First-principles data

- bcc barium metal: RPBE bulk modulus B0 8 GPa; vs measured: bulk modulus = 10.5 GPa (isothermal)
- LiF [Fm-3m]: r2SCAN0 static k value 8.2; vs measured: static permittivity = 9 (298 K, dc)
- indium(III) antimonide-I: LAK atomic volume 37.8 Å³ per atom; vs measured: volume = 34.12 Å³/atom (diffraction)
- CrO6Sc3 [No. 148]: vdW-DF-cx lattice constant a 8.747 Å, lattice parameter c 10.175 Å; vs measured: a = 8.82, c = 10.22 Å
- Li2Pt3B [P4332]: LDA formation enthalpy -0.57 eV per atom
- nickelphosphide (trinickel phosphide): RPBE formation enthalpy -0.41 eV per atom; vs measured: formation enthalpy = -0.497 eV per atom (give or take 0.021, interpolated from the trend with composition, by direct drop calorimetry)
- Cs2Hg6S7 [No. 102]: RPBE lattice constant a 14.718 Å, lattice parameter c 4.352 Å; vs measured: a = 13.958, c = 4.159 Å (tetragonal)
- ReCl3 [R-3m]: PET-MAD (a learned potential that was trained on r2SCAN), at its own relaxed structure and not DFT's atomic volume 27.1 Å³ per atom; vs measured: volume = 26.13 Å³/atom (diffraction)